DFT results

PBEsol+SOC run on PbMnBr2I2 (space group C2/m) (remark: doubtful) finished: conduction-band effective mass = 1.43 m_0
PET-OMAD-S (machine-learned potential) run on In2Ga2PAs3 (space group R3m), +1% biaxial strain in the (10-10) plane finished: atomic volume = 25.1 A^3/atom
PET-OMat-S (machine-learned potential) run on Ag2CdSnSTe3 (space group Cm) finished: polycrystalline shear modulus in the Voigt-Reuss-Hill approximation = 13.16 GPa, Hill-averaged Young's modulus = 35.44 GPa, Poisson's ratio (Voigt–Reuss–Hill average) = 0.346, longitudinal sound velocity vl (polycrystalline) = 3.174 km/s, shear sound speed (polycrystalline) = 1.539 km/s, elastic-constant Debye temperature TD = 161.8 K
PBEsol run on YOsGe3 (space group I4mm) finished: ΔHf = -0.44 eV per atom
PBEsol run on Ti2PtAl3 (space group P3m1) finished: electronic density of states near the Fermi level (within about 0.2 eV) = 0.632 states/eV per atom, polycrystalline shear modulus in the Voigt-Reuss-Hill approximation = 42.21 GPa, Hill-averaged Young's modulus = 113.5 GPa, elastic stiffness coefficient c11 = 170.1 GPa, elastic stiffness coefficient c12 = 102.6 GPa, elastic stiffness coefficient c13 = 69.91 GPa
PBEsol run on HfScB4 (space group P6/mmm), 1 + 1 superlattice finished: incompressibility = 228 GPa
AM05 run on Ga3AlP2As2 (space group Pmm2) finished: atomic volume = 21.5 A^3/atom
PBEsol run on AgCu2Br4 (space group I-4) finished: atomic volume = 25.7 A^3/atom
PBEsol run on Ca2CuO3 (space group Immm), +1.5% uniaxial strain along [001], other dimensions held (remark: without LO-TO splitting) finished: highest phonon wavenumber at q = 0 (without LO–TO splitting) = 653 cm^-1 [experiment: unstrained Ca2CuO3 (Immm): highest zone-centre phonon = 670 cm⁻¹ (powder, FTIR transmission)]
AFQMC run on SrCaO4 (space group C2) finished: energy of cohesion = 4.529 eV per atom
MACE-MPA-0 (machine-learned potential) run on In4Al3As2Sb5 (space group R3m) finished: polycrystalline shear modulus in the Voigt-Reuss-Hill approximation = 20.06 GPa, Hill-averaged Young's modulus = 52.50 GPa, elastic stiffness coefficient c11 = 76.77 GPa, elastic stiffness coefficient c12 = 31.13 GPa, elastic stiffness coefficient c13 = 27.39 GPa, elastic stiffness coefficient c33 = 86.25 GPa
PBEsol run on KHI2 (space group I4/mcm), +3% biaxial strain in the (001) plane, other dimensions held finished: lowest Γ-point phonon frequency excluding acoustic modes (imaginary reported as negative) = 24.29 cm^-1, average ε∞ = 3.490, long-wavelength refractive index n∞ averaged over polarisation directions = 1.868, birefringence (ne − no) = -0.282
LDA run on AlGeS (space group R-3m) finished: ΔHf = -0.61 eV per atom
HSE06 run on Ba4Ge3O10 (space group I4/mmm), +1.5% uniaxial strain along [110] finished: atomic volume = 13.2 A^3/atom
MACE-MPA-0 (machine-learned potential) run on MgBeAsH (space group P3m1) finished: elastic stiffness coefficient c44 = 21.79 GPa, Poisson's ratio (Voigt–Reuss–Hill average) = 0.313, longitudinal sound velocity vl (polycrystalline) = 5.399 km/s, shear sound speed (polycrystalline) = 2.815 km/s, elastic-constant Debye temperature TD = 398.4 K
optPBE-vdW run on Al2PAs (space group P-4m2), -1.2% uniaxial strain along [001] finished: calculated smallest direct gap = 1.565 eV